| formula | space group | case | method | result | measured |
|---|---|---|---|---|---|
| MAX-phase Ti2GeC | - | - | MS2 | lattice constant a 3.069 Å; lattice constant c 12.882 Å | a = 3.078, c = 12.934 Å (298 K) |
| 1T-TiTe2 | - | - | HSE06+D3 | net moment 0.0 μB/atom | - |
| orthorhombic GeS2 | Fdd2 | - | vdW-DF3-opt2 | lattice constant a 11.813 Å; lattice constant b 22.574 Å; lattice constant c 6.813 Å | a = 11.66, b = 22.34, c = 6.86 Å (diffraction, on the paper's own axes) |
| Mg2GeSe4 | Pnma | - | vdW-DF3-opt2 | calculated least direct gap 1.42 eV | band gap = 2.02 eV (orthorhombic, single crystal) |
| LiCuVO4 | Imma | - | r2SCANh | spin moment of Cu 0.73 μB | ordered moment = 0.31 μB (for Cu, by neutron diffraction, on a single crystal) |
| MnI2 | P-3m1 | - | rVV10 | spin moment of Mn 4.39 μB | ordered moment = 4.6 μB (trigonal, for Mn, 1.3 K) |
| TbFeO3 | Pnma | - | r2SCAN+U, with HSE06's ε∞ | static permittivity 24 | static permittivity = 21.7 (orthorhombic perovskite, single crystal, along c, 300 K, infrared reflectivity fit) |
| CaWO4 | I41/a | on the r2SCAN structure | AFQMC | cohesive energy 6.42 eV per atom | - |
| In(OH)3 | R-3 | - | r2SCANh | energy of formation -1.4 eV/atom | In(OH)3 (Im-3): formation enthalpy = -895 kJ/mol (298 K) |
| stephanite (Ag5SbS4) | - | - | HSE06+D3 | energy of formation -0.2 eV/atom | - |
| rock salt BaO | - | - | PET-MAD, Reuss's bound at 300 K, on a structure that the potential relaxed and DFT didn't | bulk modulus 71 GPa | bulk modulus = 69 GPa (NaCl type) |
| Cs2MgGe3Se8 | P212121 | - | revPBE+D3 | energy of formation -0.7 eV/atom | - |
| zinc blende InP | - | - | HSEsol | energy of formation -0.3 eV/atom | formation enthalpy = -75 kJ/mol (298 K, thermochemical tables) |
| cubic AlAs | - | - | revTPSS | TO phonon at Γ 351 cm⁻¹ | zone-centre TO phonon = 361 cm⁻¹ |
| La4Cu6MnS10 | P-1 | - | optB86b-vdW | net moment 0.2 μB/atom | - |
| cubic perovskite CaTiO3 | - | - | DFT-PBE | energy of formation -3.1 eV/atom | CaTiO3 (Pnma): formation enthalpy = -1660.6 kJ/mol (298 K) |